Computed values

## zinc-blende SiGe (F-43m), (110) surface, 9.9 Å film, hydrogen-capped
HSE06@PBE results
ionization energy: 4.91 eV

## BiSb3Te6 (Pm, no. 6), two-dimensional structure, 1-layer slab
DFT (LDA) results
ionization energy: 5.26 eV

## 3R-MoSSe (R3m, no. 160), two-dimensional structure, 4 monolayers
PBE+D3(BJ) results
remark: doubtful
ionization energy: 5.75 eV

## (110)-oriented ScGaAlN3 surface (I4mm, no. 107), 8.6 Å thick layer
DFT (LDA) results
ionization energy: 4.47 eV

## (11-20)-oriented CuPt-ordered In0.5Ga0.5As surface (R3m, no. 160), 4.2 Å thick layer
DFT-PBE results
ionization energy: 5.19 eV

## thortveitite-type Mg2As2O7 (C2/m), (110) surface, 15.3 Å film
HSE06@PBE results
remark: doubtful: the cells may differ in a second way, such as a distortion that only some of them made, so their differences needn't come from the stated change
ionization energy: 9.04 eV

## CaCdBr4 (C2/m, no. 12), two-dimensional structure, 2 monolayers
DFT (LDA) results
ionization energy: 7.53 eV

## (010)-oriented ordered AlP0.75As0.25 surface (Cm, no. 8), 7.8 Å thick layer
PBE+D3(BJ) results
ionization energy: 5.48 eV

## MoSeTe (P-3m1, no. 164), two-dimensional structure, 4 monolayers
DFT (LDA) results
ionization energy: 4.37 eV

## Si3N4, (0001) film, about 7 Å thick
DFT-PBEsol results
ionization energy: 5.56 eV

## (11-20)-oriented ordered Cd0.5Hg0.5S0.5Te0.5 surface (R3m, no. 160), 8.7 Å thick layer
DFT-HSE06 results
ionization energy: 5.87 eV

## CuGaAsBr (R3m), (11-20) surface, 6.1 Å film
DFT-PBE results
ionization energy: 5.29 eV

## Ga2AlPAs2 (P3m1), (11-20) surface, 10.0 Å film
SCAN results
ionization energy: 5.43 eV

## Sc3InN4 (P4/mmm), (110) surface, 4.6 Å film
DFT (LDA) results
ionization energy: 4.04 eV

## Sn2SSe (Pmn21), (100) surface, 8.2 Å film
DFT-PBE results
ionization energy: 5.07 eV

## BiSbSeTe2 (R3m), sheet, 1 layer
PBE+D3 results
remark: doubtful
ionization energy: 5.19 eV

## ferroelectric LiTaO3 (R3c), (11-20) surface, 7.7 Å film
r2SCAN+D3(BJ) results
ionization energy: 7.35 eV

## AlAs, film with its surfaces parallel to the (110) planes, roughly 8 Å in thickness, outermost As sites occupied by Sb
DFT-HSE06 results
ionization energy: 5.19 eV

## zincite (ZnO), (10-10) surface, 11.4 Å thick layer
HSE06@PBE results
ionization energy: 7.36 eV
expt.: ionisation energy 7.82 eV ((10-10) face)

## NaNbCl6 (P21/c, no. 14), two-dimensional structure, 1-layer slab
PBE+D3(BJ) results
ionization energy: 7.66 eV

## (100)-oriented ordered Hf0.5Ti0.5O2 surface (C2/m, no. 12), 18.3 Å thick layer
r2SCAN+D3(BJ)-ATM results
ionization energy: 5.96 eV

## (100)-oriented K2MgCl4 surface (I4/mmm, no. 139), 12.3 Å thick layer
DFT-PBEsol results
ionization energy: 6.21 eV

## (100)-oriented ordered PbS0.8Se0.2 surface (I4/mmm, no. 139), 8.3 Å thick layer
vdW-DF-C09 results
ionization energy: 4.53 eV

## GeSi2N4 (P21/m), (001) surface, 13.6 Å film
DFT-PBE results
ionization energy: 5.87 eV